First-principles data

Calculations on Au2 Ge1 O4 Pb1 in I222 with DFT-HSE06 yield a V/N of 17.3 Å³/atom.

With AM05, we obtain for IrBiS in P213 (-2.4% uniaxial strain along [001]) a calculated minimum direct band gap of 1.115 eV.

With DFT-r2SCAN, we obtain for B1 Br1 O3 Pb2 in P321 an effective mass of electrons of 0.85 mₑ.

With CHGNet 0.3.0 (machine-learned potential), we obtain for Co3 Ti1 in I4/mmm a Voigt–Reuss–Hill shear modulus of 34.51 GPa, a Young's modulus (Voigt–Reuss–Hill average) of 96.32 GPa, a second-order elastic constant C11 of 170.5 GPa, a second-order elastic constant C12 of 141.5 GPa, a second-order elastic constant C13 of 146.5 GPa and a second-order elastic constant C33 of 176.9 GPa.

With DFT-HSE06, we obtain for Al3 Cu4 in Immm (remark: doubtful: it relaxed to a cell whose proportions differ from the given one's by over 8%) an enthalpy of formation of -0.18 eV per atom.

With mTASK, we obtain for carbon oxysulfide in R3m a calculated minimum direct band gap of 6.519 eV.

With PET-OMat-S (machine-learned potential), we obtain for Fe1 Ir4 Si2 in R-3m a lowest zone-center optical phonon frequency (negative if imaginary) of 108.1 cm-1.

Calculations on Hf1 S8 Ti1 Zr2 in C2 with HSE06+D3(BJ) yield a calculated band gap Eg of 1.36 eV.

Calculations on Cr8 Ta1 in I4/mmm with DFT (LDA) yield an average DOS within approximately ±0.2 eV of the Fermi level of 0.641 states/eV per atom.

With mBEEF, we obtain for Ag1 Co3 Cu4 in P2/m a net magnetization of 0.68 μB per atom.

Calculations on Se1 Ta2 in C2/m with OFR2 (remark: doubtful: it includes the strain energy of another functional's geometry) yield an enthalpy of formation of -0.46 eV per atom.

Calculations on PbZrO3 in P4mm (on the lattice of PbSnO3) with DFT-PBEsol yield an effective mass of electrons of 0.31 mₑ.

With DFT-HSE06, we obtain for alpha-Mg2V2O7 in P21/c (-3% uniaxial strain along [010]) a unit-cell parameter a of 6.662 angstrom, a lattice constant b of 8.139 angstrom, a unit-cell parameter c of 9.575 angstrom, a theoretical density of 3.420 g/cm3, an average nearest-neighbor distance of 1.740 angstrom and a smallest first-neighbour distance of magnesium of 1.987 angstrom. When Mg2V2O7 (P21/c) is measured, a = 6.599, b = 8.406, c = 9.472 Å (diffraction, on the paper's own axes). When unstrained Mg2V2O7 (triclinic, P-1) is measured, the density is 3.26 g/cm³ (calculated from X-ray cell).

Calculations on a freestanding sheet of Ga1 In3 Te4 (+1.5% uniaxial strain along a shortest lattice vector, other dimensions held) with DFT-r2SCAN yield a conduction band minimum below the vacuum level of 4.10 eV.

Calculations on W2AuSe4 in Fd-3m with PET-OMat-S (machine-learned potential) yield a lowest zone-center optical phonon frequency (negative if imaginary) of -185.1 cm-1.

Calculations on LaInWO6 in P312 with PET-OMat-S (machine-learned potential) yield a second-order elastic constant C44 of 46.26 GPa, a Hill-averaged Poisson ratio of 0.337, a longitudinal sound speed in the polycrystalline material of 5.215 km s⁻¹, an isotropic aggregate VS of 2.586 km s⁻¹ and a Debye temperature ΘD from the average sound velocity of 352.2 K.

Calculations on TaSn3Se8 in P2/m with r2SCAN+rVV10 yield an enthalpy of formation of -0.54 eV per atom.

With WC, we obtain for C2 Cd1 Fe1 O6 in R-3 (spins ferromagnetic) a net magnetization of 0.40 μB per atom.

Calculations on Al2 Co3 Si1 in P4/mmm (no spin) with DFT (LDA) (remark: doubtful: it includes the strain energy of another functional's geometry) yield a ΔE vs. the FM-initialized calculation of 0.17 meV per Co atom.

With DFT-PBEsol, we obtain for Ag1 O3 Y1 in R-3c a lowest zone-center optical phonon frequency (negative if imaginary) of -143.9 cm-1, a refractive index at 589 nm of 2.036, a refractive index at 193 nm of 2.206 and an optical extinction coefficient at a wavelength of 193 nm of 1.241.

With DFT-r2SCAN, we obtain for Co3 Ga1 Sc2 in R-3m an enthalpy of formation of -0.31 eV per atom.

With DFT (LDA), we obtain for Co4 Pt2 Ta1 Ti1 in Pmm2 a calculated band gap Eg of 0.00 eV.

Calculations on Nb1 O6 Rb2 Ta1 in Imm2 with DFT-HSE06 (remark: doubtful) yield a hole conductivity effective mass (directional harmonic mean) of 1.603 mₑ.

With DFT-HSE06, we obtain for Rb3RhH6 in Fm-3m an effective mass of electrons of 0.53 mₑ.

Calculations on TaRh2Al5 in I4/mmm with DFT-HSE06 yield an incompressibility of 163 GPa.

With DFT-r2SCAN, we obtain for Cs4 O4 Pt1 in C2/m (+3% biaxial strain in the (001) plane, other dimensions held) an average DOS within approximately ±0.2 eV of the Fermi level of 1.321 states/eV per atom, an energy relative to the unstrained structure of 9.494 meV/atom and a mean in-plane stress (negative in compression) of 1.955 GPa.

Calculations on Ca2SiSe4 in Cmmm with DFT-r2SCAN yield a V/N of 27.2 Å³/atom.

With DFT-r2SCAN, we obtain for Ag1 Cd1 S2 Tl1 in P2/c a V/N of 26.2 Å³/atom.

Calculations on dichromium triselenide in P-31c (+2% biaxial strain in the (0001) plane) with PET-OMat-S (machine-learned potential) yield an energy relative to the unstrained structure of 5.802 meV/atom and a mean in-plane stress (negative in compression) of 2.184 GPa.

Calculations on Ni2AuAl5 in P2 with DFT-r2SCAN yield an enthalpy of formation of -0.31 eV per atom.

Calculations on Bi3 Cu2 P1 Sn2 in C2 with PET-MAD-S 1.6 (machine-learned potential) yield a V/N of 28.6 Å³/atom.

With r2SCAN+D3(BJ), we obtain for Cd1 Cu2 Ga2 S6 Zn1 in P1 (-1.2% biaxial strain in the (001) plane) a hole conductivity effective mass (directional harmonic mean) of 0.511 mₑ, an energy relative to the unstrained structure of 2.817 meV/atom and a mean in-plane stress (negative in compression) of -1.951 GPa.